DFT results

At the HSE12 level, Ga$_3$HfCo$_4$ (space group Im$\bar{3}$m) shows a net magnetic moment of 0.66 μB per atom.

According to LDA, NbFeF$_6$ (space group Fm$\bar{3}$m) (biaxial ε$_∥$ = -1%, (001) plane) has a net magnetic moment of 0.38 μB per atom.

At the r2SCAN+rVV10 level, RuKCs$_2$H$_6$ (space group Fm$\bar{3}$m) shows a net magnetic moment of 0.10 μB per atom.

According to PBEsol, NiCo$_3$Rh$_2$ (space group C2/m) has a net magnetic moment of 1.08 μB per atom.

According to HSE06, CoCaOS (space group Cmc2$_1$) (+3% [010]/[100] shear strain) has a net magnetic moment of 0.00 μB per atom.

Experimentally, Co (P63/mmc) has a saturation moment per atom of 1.71 μB (hexagonal, low temperature). At the AM05 level, hcp cobalt metal shows a net magnetic moment of 1.61 μB per atom.

At the LDA level, NiIr7 (space group Fm-3m) shows a net magnetic moment of 0.19 μB per atom.

According to PBEsol, Ce$_2$O$_2$S (space group P$\bar{3}$m1) has a net magnetic moment of 0.40 μB per atom.

Experiment gives Ni0.75Pt0.25 (alloy) a saturation moment per atom of 0.44 μB. According to PBEsol+SOC, Ni$_3$Pt (space group R$\bar{3}$m) has a net magnetic moment of 0.57 μB per atom.

According to GAM, Sr2MnO3 (space group Immm) has a net magnetic moment of 0.64 μB per atom.

At the HSE06 level, ErAgS$_2$ (space group R$\bar{3}$m) (at the lattice parameters of KErS$_2$) shows a net magnetic moment of 0.75 μB per atom.

According to AM05, Cu$_5$Cr (space group Cmmm) (at the lattice parameters of CrRh$_5$) has a net magnetic moment of 0.66 μB per atom.

According to HISS, CuC$_2$N$_2$O$_2$ (space group P$\bar{1}$) (remark: not the ground state) has a net magnetic moment of 0.14 μB per atom.

At the PBEsol level, Mn$_3$BeTe$_4$ (space group Cm) shows a net magnetic moment of 0.00 μB per atom.

According to LDA, CoMoNb$_2$ (space group P4/mmm) (uniaxially strained by +1.2% along [001]) has a net magnetic moment of 0.00 μB per atom.

According to HSE03, IrBaSiO$_6$ (space group P312) (uniaxial strain ∥ [11$\bar{2}$0]: +2%, transverse dimensions constant) has a net magnetic moment of 0.33 μB per atom.

At the r2SCAN level, MnSn4 (space group Im-3m) shows a net magnetic moment of 0.75 μB per atom.

At the PBEsol level, Pt$_3$Ni (space group Pm$\bar{3}$m) (at the lattice parameters of TaPt$_3$) shows a net magnetic moment of 0.36 μB per atom.

Measurements on unstrained GaCo4Y (alloy, P6/mmm) find a saturation moment per atom of 0.7167 μB (4 K, magnetisation to 9 T). According to rMS-RPBEl, GaCo$_4$Y (space group F$\bar{4}$3m) (uniaxially strained by -2% along [001]) has a net magnetic moment of 0.77 μB per atom.

At the HSE06 level, MoV2S6 (space group R-3) (on the lattice of MoSn2S6) shows a net magnetic moment of 0.44 μB per atom.

As measured, PtNi (disordered, Fm-3m) has a saturation moment per atom of 0.25 μB (disordered, vibrating sample magnetometer). At the HSEsol level, CuAu-type PtNi shows a net magnetic moment of 0.74 μB per atom.

At the r2SCAN level, Sr2Fe2OS2Cl2 (space group I4/mmm) (+2% uniaxial strain along [001], other dimensions held) shows a net magnetic moment of 0.89 μB per atom.

According to rVV10, Mo$_3$SSe$_3$Te$_2$ (space group P3m1) (at the lattice parameters of Zr$_3$SSe$_3$Te$_2$) has a net magnetic moment of 0.23 μB per atom.

In experiments on unstrained FeBaO3 (cubic perovskite, Pm-3m), the saturation moment per atom is 0.7 μB (powder, in a saturating field, magnetisation). According to HSE06, cubic perovskite FeBaO$_3$ (biaxial ε$_∥$ = -1.2%, (111) plane) has a net magnetic moment of 0.80 μB per atom.